Task: estimate the r2SCAN result for K2MgI2Br2 (C2/m, #12).
Answer: r²SCAN energy gap without spin-orbit interaction 4.28 eV

Task: estimate the r2SCAN result for α-strontium monouranate.
Answer: r²SCAN energy gap without spin-orbit interaction 2.30 eV

Q: What does r2SCAN give for RbRhAs2O7 (P-1, #2)?
A: The r²SCAN energy gap without spin-orbit interaction is 1.77 eV.

Q: What does r2SCAN give for K2LiIrH6 (P-3m1, #164)?
A: The r²SCAN energy gap without spin-orbit interaction is 3.66 eV.

Q: What does r2SCAN give for Na5Y4Si4O16F (I-4, #82)?
A: The r²SCAN energy gap without spin-orbit interaction is 5.69 eV.

Q: What does r2SCAN give for CaAg2MgF6 (P21/c, #14)?
A: The r²SCAN energy gap without spin-orbit interaction is 2.78 eV.

Q: What does r2SCAN give for NaMgAsO4 (I-4, #82)?
A: The r²SCAN energy gap without spin-orbit interaction is 4.66 eV.

Q: What does r2SCAN give for Pb2Ac2O7 (Fd-3m)?
A: The r²SCAN energy gap without spin-orbit interaction is 1.11 eV.

Task: estimate the r2SCAN result for C17H11N3 (P-1).
Answer: r²SCAN energy gap without spin-orbit interaction 2.13 eV

Task: estimate the r2SCAN result for LuYO3 (Pnma, #62).
Answer: r²SCAN energy gap without spin-orbit interaction 4.97 eV

Task: estimate the r2SCAN result for CdGa2SeS3 (P1).
Answer: r²SCAN energy gap without spin-orbit interaction 2.47 eV

Q: What does r2SCAN give for YSnF7 (P21/c)?
A: The r²SCAN energy gap without spin-orbit interaction is 6.23 eV.

Task: estimate the r2SCAN result for Cs2CdSnF6 (P4/mmm, #123).
Answer: r²SCAN energy gap without spin-orbit interaction 1.25 eV

Q: What does r2SCAN give for ZnSnO3 (Pnma)?
A: The r²SCAN energy gap without spin-orbit interaction is 2.03 eV.
Experiment gives ZnSnO3 (phase not stated) a band gap of 3.5 eV (1e+20 carriers per cm³).

Q: What does r2SCAN give for CsSF5 (P21/m)?
A: The r²SCAN energy gap without spin-orbit interaction is 5.51 eV.

Q: What does r2SCAN give for Cs3Ge2Br5Cl2 (I4/mmm)?
A: The r²SCAN energy gap without spin-orbit interaction is 1.05 eV.

Task: estimate the r2SCAN result for Ca2Sb2O5 (Pnma).
Answer: r²SCAN energy gap without spin-orbit interaction 2.21 eV

Q: What does r2SCAN give for Li2TlInCl6 (R-3, #148)?
A: The r²SCAN energy gap without spin-orbit interaction is 3.94 eV.

Task: estimate the r2SCAN result for Ag5SbS4 (Cmc21, #36).
Answer: r²SCAN energy gap without spin-orbit interaction 1.01 eV
In experiments on it, the band gap is 1.62 eV (stephanite, powder, diffuse reflectance spectroscopy).

Q: What does r2SCAN give for C10H18O6Zn (P21/c, #14)?
A: The r²SCAN energy gap without spin-orbit interaction is 3.20 eV.

Q: What does r2SCAN give for Lu2WO6 (P212121, #19)?
A: The r²SCAN energy gap without spin-orbit interaction is 3.83 eV.

Q: What does r2SCAN give for C8H11FN6O7 (Cc)?
A: The r²SCAN energy gap without spin-orbit interaction is 2.59 eV.

Q: What does r2SCAN give for CaCuScSe3 (P21/m, #11)?
A: The r²SCAN energy gap without spin-orbit interaction is 0.58 eV.

Task: estimate the r2SCAN result for Cs2SrGeCl6 (Fm-3m).
Answer: r²SCAN energy gap without spin-orbit interaction 4.07 eV

Task: estimate the r2SCAN result for C11H19NO (P-1, #2).
Answer: r²SCAN energy gap without spin-orbit interaction 3.22 eV

Task: estimate the r2SCAN result for C14H10O8 (C2/c, #15).
Answer: r²SCAN energy gap without spin-orbit interaction 1.24 eV

Q: What does r2SCAN give for CaAl2Si2O7(OH)2·H2O (Cmcm)?
A: The r²SCAN energy gap without spin-orbit interaction is 6.08 eV.

Q: What does r2SCAN give for Ag3TeS3Cl (R3m, #160)?
A: The r²SCAN energy gap without spin-orbit interaction is 1.58 eV.

Task: estimate the r2SCAN result for Rb2Al2As2O7 (P-3m1, #164).
Answer: r²SCAN energy gap without spin-orbit interaction 4.81 eV

Task: estimate the r2SCAN result for AgPdAuO4 (Imma, #74).
Answer: r²SCAN energy gap without spin-orbit interaction 0.19 eV

Q: What does r2SCAN give for FrPdH (Cmcm, #63)?
A: The r²SCAN energy gap without spin-orbit interaction is 1.23 eV.

Q: What does r2SCAN give for KMgInCl4 (P21/m)?
A: The r²SCAN energy gap without spin-orbit interaction is 4.18 eV.